Computed values

## Bi2Sn2Ni3 in Cm
SevenNet-0 (machine-learned potential) results
average volume per atom: 19.8 Å³ per atom

## CdAs2 in I4_122, +3% biaxial strain parallel to (001)
PW91 results
calculated bandgap: 0.00 eV
lab value: unstrained CdAs2 (I4122): band gap = 1.0 eV (approximate value, crystalline)

## Sn2Ag3Au3 in Pm
SCAN results
remark: doubtful: it includes the strain energy of another functional's geometry
ΔE_f: 0.10 eV/atom

## W2SeTe3 in P3m1, at a pressure of 6 GPa
rev-vdW-DF2 results
average volume per atom: 22.5 Å³ per atom

## PtPdGeSi in Pm, +1.5% biaxial strain parallel to (001)
GGA-PBE results
calculated bandgap: 0.00 eV

## AlSbP2Br2 in P2/m, at a pressure of 4 GPa
GGA-PBEsol results
longest P bond length in the first coordination shell: 2.115 angstrom
relative volume change: -8.012 %

## Ga6P5As in Pmm2, +0.8% biaxial strain in the (100) plane
HSE06@PBE results
calculated smallest valence-to-conduction band gap at the same k-point: 1.919 eV

## ScB3N4 in Imm2, at a pressure of 3 GPa
rVV10 results
average volume per atom: 9.6 Å³ per atom

## YBaAs in I4/mmm
AM05 results
density of states N(E) averaged over approximately E_F ± 0.2 eV: 0.980 states/eV per atom

## hexagonal GaP
HSE06@PBE results
calculated bandgap: 2.03 eV
lab value: GaP (P63mc): band gap = 2.19 eV (nanostructure, film, 10 K, photoluminescence excitation)

## L12 Pt3Ag
SCAN results
remark: doubtful: it includes the strain energy of another functional's geometry
ΔE_f: 0.01 eV/atom

## WHfO5 in Pmm2
r²SCAN results
average volume per atom: 14.1 Å³ per atom

## Au3AgS8 in Amm2
LDA results
density of states N(E) averaged over approximately E_F ± 0.4 eV: 0.347 states/eV per atom

## Ga2InSb2As in Imm2
PET-MAD-S 1.6 (machine-learned potential) results
Debye characteristic temperature from elastic data: 245.5 K

## Ni2CoFe in P-3m1
PET-OMat-S (machine-learned potential) results
bulk modulus B_0: 174 GPa

## TaZr in Cmmm
EAM (force field) results
Hill shear modulus: 52.25 GPa
Young's modulus (Voigt–Reuss–Hill average): 140.2 GPa
ν (Hill average): 0.342
aggregate compressional wave velocity V_P: 4.417 km/s
polycrystalline transverse sound velocity: 2.164 km/s
Debye characteristic temperature from elastic data: 265.5 K

## Ta2HfSi6 in C222
PW91 results
remark: doubtful: it includes the strain energy of another functional's geometry
ΔE_f: -0.45 eV/atom

## Pd5InAs in P4/mmm
AM05 results
calculated bandgap: 0.00 eV

## SnBi2Te4, sheet
LDA results
VBM depth below vacuum: 5.20 eV

## VTiBa2S6 in P-3m1, +1% biaxial strain parallel to (0001)
r²SCAN results
calculated bandgap: 0.00 eV

## Cd3SSeTe in P3m1
GGA-PBEsol results
lattice constant a: 4.336 angstrom
c: 10.66 angstrom
density ρ: 5.507 g cm⁻³
average nearest-neighbor distance: 2.609 angstrom
shortest center-to-vertex distance in the Se coordination polyhedron: 2.620 angstrom
longest Se bond length in the first coordination shell: 2.647 angstrom

## PbSc2ZnO6 in P-6m2
SevenNet-l3i5 (machine-learned potential) results
elastic stiffness constant C44: 55.30 GPa

## AgGaOSe in Pmm2, at 2 GPa
r2SCAN+D4 results
density of states N(E) averaged over approximately E_F ± 0.2 eV: 0.304 states/eV per atom
average Fermi velocity: 6.491 10⁵ m/s

## AlScO3 in I4/mcm, at a pressure of 3 GPa
GGA-PBEsol results
lattice constant a: 5.077 angstrom
c: 7.145 angstrom
density ρ: 4.326 g cm⁻³
average nearest-neighbor distance: 1.901 angstrom
shortest center-to-vertex distance in the Al coordination polyhedron: 1.786 angstrom
longest Al bond length in the first coordination shell: 1.879 angstrom
lab value: AlScO3 (perovskite, Pnma) at ambient pressure: density = 4.28 g/cm³

## GaV2O4 in Fd-3m
SevenNet-l3i5 (machine-learned potential) results
elastic stiffness constant C11: 204.1 GPa
elastic stiffness constant C12: 139.3 GPa
elastic stiffness constant C44: -27.46 GPa

## WTi in R-3m
r²SCAN results
remark: doubtful: it includes the strain energy of another functional's geometry
energy difference ΔE with respect to the P4/mmm phase: 151.2 meV/atom

## Hf2TiKO6 in Amm2
r²SCAN results
ΔE_f: -3.21 eV/atom

## PbSnSi14 in P-42m, lattice parameters set to SnGeSi14 values
PET-OMat-S (machine-learned potential) results
wavenumber of the lowest-lying optical phonon at the Brillouin zone centre (negative if imaginary): 61.46 cm^-1

## GaYN2 in P3m1
GGA-PBE results
remark: without LO-TO splitting
top zone-centre optical mode: 611 cm^-1

## Al2B2N3As in Pmm2, at a pressure of 4 GPa
GGA-PBEsol results
average electron effective mass: 0.24 m_e

## TiSnPb2O6 in Pmm2
LAK results
ΔE_f: -2.17 eV/atom

## PtSe2, sheet, -0.75% biaxial strain in its plane
GFN1-xTB (tight binding) results
wavenumber of the lowest-lying optical phonon at the Brillouin zone centre (negative if imaginary): 145.0 cm^-1